First-principles data

At the PBE level, Y2Ni2Sn (Immm, #71) shows a volume of 20.2 Å^3/atom. At the r2SCAN+U level, LiMnWCl6 (R3) shows a volume of 22.9 Å^3/atom. At the r2SCAN level, Na3Bi3O8 (C2/m, #12) shows a volume of 16.0 Å^3/atom. In the lab, FeF3 (R-3c) shows a volume of 12.98 Å³/atom (diffraction). At the r2SCAN+U level, alpha-iron trifluoride shows a volume of 12.8 Å^3/atom. In experiments on IrGe (Pnma), the volume is 15.37 Å³/atom (diffraction). According to r2SCAN, IrGe (P213) has a volume of 16.0 Å^3/atom. According to r2SCAN, YbLuO3 (R3c) has a volume of 13.7 Å^3/atom. According to HSEsol, CsTaTe3 (P6_3/mmc, #194) has a volume of 36.1 Å^3/atom. Experimentally, BaTe (Fm-3m) has a volume of 42.62 Å³/atom (diffraction). According to PBE, barium monotelluride (P6_3/mmc, #194) has a volume of 44.0 Å^3/atom. At the PBE level, Rb2LiGdBr6 (Fm-3m, #225) shows a volume of 34.6 Å^3/atom. According to PBE, Y2Co3Zn14 (R-3m, #166) has a volume of 15.2 Å^3/atom. According to PBE, NaFeCoAs2 (P2_1/m, #11) has a volume of 18.7 Å^3/atom. According to PBE, cubic Tl2HfCl6 (Fm-3m) has a volume of 30.2 Å^3/atom. At the r2SCAN+rVV10 level, ordered HgIn0.5Ga1.5Te4 (P-4, #81) shows a volume of 32.8 Å^3/atom. At the PBE level, MgCr2O7 (Ama2) shows a volume of 32.4 Å^3/atom. According to r2SCAN, MnCu (Pmna, #53) has a volume of 12.9 Å^3/atom. Experimentally, MgV2O4 (Fd-3m) has a volume of 10.66 Å³/atom (diffraction). At the r2SCAN+U level, MgV2O4 (P1, #1) shows a volume of 10.7 Å^3/atom. At the PBE level, Li7SbS2 (I4_1md, #109) shows a volume of 16.6 Å^3/atom. At the r2SCAN+rVV10 level, Sr2Sn(Se4)(OH)6·6H2O (P-1) shows a volume of 11.1 Å^3/atom. At the r2SCAN+rVV10 level, CsSbP2S6 (P2_1, #4) shows a volume of 26.6 Å^3/atom. At the r2SCAN level, Mg(IO3)(IO4) (Pmn21) shows a volume of 14.7 Å^3/atom. According to HSE06, K2RuSbO6 (R-3, #148) has a volume of 15.0 Å^3/atom. At the r2SCAN level, LiOsWO6 (Pbcn, #60) shows a volume of 10.9 Å^3/atom. According to r2SCAN+U, KSrTiOsO6 (Fddd, #70) has a volume of 12.0 Å^3/atom. According to r2SCAN, CsInO2 (R-3m, #166) has a volume of 17.0 Å^3/atom. In the lab, Cs4CdNi3F12 (R-3m) shows a volume of 16.70 Å³/atom (diffraction). At the r2SCAN+U level, Cs4CdNi3F12 (R-3m, #166) shows a volume of 16.7 Å^3/atom. According to r2SCAN+U, Sr2Fe2W2O11 (R32, #155) has a volume of 17.6 Å^3/atom. At the rev-vdW-DF2 level, YHF2 (P6_3/mmc, #194) shows a volume of 12.8 Å^3/atom. According to r2SCAN, NdRh6InB2 (P4/mmm) has a volume of 14.5 Å^3/atom. According to r2SCAN+rVV10, Mg2(OH)4·7H2O (P2, #3) has a volume of 9.2 Å^3/atom. At the HSE06 level, CsBaAuC4 (I4mm, #107) shows a volume of 27.1 Å^3/atom. Experimentally, Cs2PuO2Cl4 (C2/m) has a volume of 29.50 Å³/atom (141 K, diffraction). At the r2SCAN+rVV10 level, dicesium plutonyl tetrachloride (C2/m, #12) shows a volume of 28.2 Å^3/atom. At the r2SCAN level, CaNiBN (P4/nmm, #129) shows a volume of 11.7 Å^3/atom.